- CoRu2Cu (space group P-6m2): PET-OMat-S (machine-learned potential) Hill shear modulus 110.8 GPa, Hill-averaged Young's modulus 283.0 GPa, c11 391.1 GPa, c12 147.3 GPa, c13 115.7 GPa, c33 367.6 GPa
- Ga3PAs2 (space group Cc): GFN1-xTB (tight binding) V/N 23.5 Å^3/atom
- MgZr2O5 (space group Cmcm): MACE-MPA-0 (machine-learned potential) Hill shear modulus 53.40 GPa, Hill-averaged Young's modulus 140.6 GPa, polycrystalline Poisson's ratio ν (Hill average) 0.316, longitudinal sound speed in the polycrystalline material 6.848 km s⁻¹, isotropic aggregate VS 3.550 km s⁻¹, θD from elastic constants 490.3 K
- WTeMoO9 (space group P-3m1), 0% unlike-species pairs, P-3m1 ordering: r²SCAN (remark: doubtful: it includes the strain energy of another functional's geometry) energy relative to the P3m1 ordering -0.703 meV/atom
- Ca2TiSnO6 (space group Fm-3m): GGA-PBE (remark: doubtful: it includes the strain energy of another functional's geometry) E_form -2.54 eV atom⁻¹
- Si2CGe (space group P3m1), -3% biaxial strain in the (0001) plane: GGA-PBE DOS within ~0.4 eV of EF 0.271 states/eV per atom, half-trace of the in-plane stress tensor (compression negative) -4.748 GPa
- spinel MgRh2O4 (space group Fd-3m): GGA-PBEsol V/N 11.1 Å^3/atom; vs experiment: volume 11.08 Å³/atom (diffraction)
- PdCrO2 (space group C2/m), under uniaxial strain of -3% in the [010] direction: GGA-PBE maximum first-shell Cr–neighbour separation r_max 1.985 Å, mean lateral strain ε_lat 0.731 %
- LaVO3 (space group Pm-3m), on the lattice of NdVO3: GGA-PBEsol mean nearest-neighbor separation 2.059 Å, mean La-site bond distance (CN = 12) 2.690 Å
- V3Co (space group Pm-3n), +1.6% (001) biaxial strain, out-of-plane dimension fixed: MEAM (force field) energy relative to the unstrained structure 7.123 meV/atom, half-trace of the in-plane stress tensor (compression negative) 5.325 GPa
- Pb2HfTiO6 (space group P4mm), (001) plane strained biaxially by +0.8%: MACE-MPA-0 (machine-learned potential) V/N 13.9 Å^3/atom
- CsAuAgCl3 (space group Ama2): PBE+D4 (remark: doubtful) harmonic average of the effective mass of holes over crystal directions 3.049 m_e